First-principles data

lanthanum aluminum oxide (La3AlO) [Pm-3m], [110], [001] shear strain component = +3.38%
functional: r²SCAN-L
density of states within about 0.2 eV of the Fermi level: 0.598 states/eV per atom
energy relative to the unstrained cell: 3.371 meV/atom
shear stress: 1.259 GPa

Ge (germanium) [P21/m]
functional: r2SCAN
remark: doubtful: the gap is so narrow that the bands may be crossed or inverted
calculated smallest direct gap: 0.146 eV

manganese nickel palladium selenide (MnNiPdSe6) [P312]
functional: r²SCAN+rVV10
remark: not the ground state
lowest optical phonon at the zone centre (negative if imaginary): 91.90 cm⁻¹

Ni2CuIn [I4/mmm]
functional: PET-OMat-S (machine-learned potential)
elastic constant C44: 80.01 GPa
Poisson's ratio (Hill average): 0.326
longitudinal speed of sound in a polycrystal: 4.862 km/s
transverse speed of sound in a polycrystal: 2.471 km/s
elastic Debye temperature: 348.1 K

lithium iridium selenide (LiIrSe2) [P-3m1]
functional: r2SCAN
remark: doubtful: two programs disagree under PBEsol
lattice constant c: 5.770 Å

cesium potassium gold antimonide (CsKAuSb) [P21/m]
functional: PBEsol
bulk modulus: 18 GPa

YCoAl2 [Cmcm], +0.5% uniaxial strain along [100]
functional: r2SCAN
lattice constant a: 4.023 Å
lattice constant b: 10.14 Å
lattice constant c: 6.935 Å
density: 4.738 g/cm³
mean distance to the nearest neighbour: 2.532 Å
shortest distance from Al to its first shell of neighbours: 2.452 Å

ordered Cs0.6Li0.4I [Imm2]
functional: PET-OMAD-S (machine-learned potential)
formation energy: -1.5 eV per atom

CdHgC4N4S4 [I-4], with the lattice vectors of HgZnC4N4S4
functional: r2SCAN
mean distance to the nearest neighbour: 1.472 Å
mean distance from the Cd site to its 4 nearest neighbours: 2.162 Å

scandium copper aluminum silicide (Sc3CuAl3Si2) [P-62m]
functional: rSCAN
remark: doubtful: it includes the strain energy of another functional's geometry
formation energy: -0.7 eV per atom

In4P2AsSb [P3m1], -3% biaxial strain parallel to (0001)
functional: PET-OMAD-S (machine-learned potential)
lowest optical phonon at the zone centre (negative if imaginary): 28.48 cm⁻¹

InTl3P2As2 [C2]
functional: PBEsol
formation energy: 0.1 eV per atom

lanthanum platinum zinc silicide (LaPt2ZnSi2) [P-3m1]
functional: PBEsol
bulk modulus: 134 GPa

lead mercury tin selenide (Pb2HgSnSe4) [R-3m]
functional: TPSSh
calculated smallest direct gap: 0.532 eV

Hf2S (dihafnium sulfide) [P63/mmc]
functional: rSCAN
remark: doubtful
density of states within about 0.2 eV of the Fermi level: 0.422 states/eV per atom

magnesium gold zinc selenide (MgAuZn2Se4) [I-42m], -1.2% biaxial strain parallel to (001)
functional: r²SCAN+SOC
volume: 24 Å³ per atom

lanthanum gold oxide (LaAuO3) [Ama2]
functional: r2SCAN
remark: doubtful
electron effective mass: 2.59 electron masses

cesium lithium tin chloride (CsLiSnCl6) [P312]
functional: PBEsol
shear modulus (Hill average): 5.87 GPa
Young's modulus (Hill average): 15.41 GPa
elastic constant C11: 23.39 GPa
elastic constant C12: 9.61 GPa
elastic constant C13: 9.16 GPa
elastic constant C33: 20.22 GPa

zinc-blende BeS [F-43m], +2% biaxial strain in the (110) plane, other dimensions held
functional: PET-MAD-S 1.6 (machine-learned potential)
lowest optical phonon at the zone centre (negative if imaginary): 528.6 cm⁻¹

Ca-Mg-Ag compound Ca4MgAg [P4/mmm]
functional: HSE06
remark: doubtful: it includes the strain energy of another functional's geometry
formation energy: -0.1 eV per atom

Zn4Cd4S5Se3 [P3m1]
functional: r2SCAN
hole mass (harmonic mean over directions): 0.427 m_e

SrZn2P2 [P-3m1], at 12 GPa
functional: PBEsol
lattice constant a: 3.890 Å
lattice constant c: 6.689 Å
density: 5.311 g/cm³
mean distance to the nearest neighbour: 2.451 Å
shortest distance from Zn to its first shell of neighbours: 2.345 Å
longest distance from Zn to its first shell of neighbours: 2.419 Å
experiment: SrZn2P2 (P-3m1) at ambient pressure: a = 4.1 Å (powder, Guinier X-ray diffraction)

cesium rubidium sodium arsenide (CsRb2Na3As2) [R-3m]
functional: HSE06
lattice constant a: 6.555 Å
lattice constant c: 24.83 Å
density: 2.817 g/cm³
mean distance to the nearest neighbour: 3.150 Å

hafnium titanium tin carbide (HfTi3Sn2C6) [P3m1]
functional: r2SCAN
remark: without LO-TO splitting
highest zone-center phonon: 749 cm⁻¹